Computed values

1. As1 La1 Sc1 Te1 (#160): r2SCAN (ρλ)_ab 17.65 10⁻¹⁶ Ω m², (ρλ)_c 59.31 10⁻¹⁶ Ω m²
2. Hg8S3Se5 (R3m): PET-OMat-S+D3(BJ) (machine-learned potential) enthalpy of formation -0.16 eV/atom
3. Al3 As2 P1 (#156), at a pressure of 1.5 GPa: RS-DDH calculated lowest direct band-gap energy E_dir 3.031 eV
4. Al6 As1 B1 P6 (#160): r2SCAN electron band mass 0.21 m₀
5. Bi2 Nb1 O10 Ta1 (#38): r2SCAN average high-frequency dielectric constant 4.316, isotropically averaged refractive index n(λ → ∞) 2.077
6. ferroelectric lithium niobate (#161): N12 atomic volume 10.4 Å³ per atom [lab value: volume 10.62 Å³/atom (293 K, diffraction)]
7. CdS (cadmium sulfide) (#136), uniaxial strain ε = -3.6% along [110]: PBEsol (remark: doubtful) static εr 9.1 [lab value: unstrained CdS (P63mc): static permittivity 9.53 (compressional-mode transducer orientation)]
8. Cd2 In1 Na1 Se4 (#121): PET-MAD-S 1.6 (machine-learned potential) enthalpy of formation -0.87 eV/atom
9. Ga1 Pt2 Ti3 (#123): HSE06 DOS near EF (about ±0.2 eV) 0.733 states/eV per atom
10. As2 In3 N1 (#156), under biaxial strain of +1% in the (10-10) plane: LDA calculated energy band gap 0.00 eV
11. F6 Sn1 Sr1 (#225): r2SCAN enthalpy of formation -3.32 eV/atom
12. Hf1 Nb3 Se6 (#148): PBEsol calculated energy band gap 0.36 eV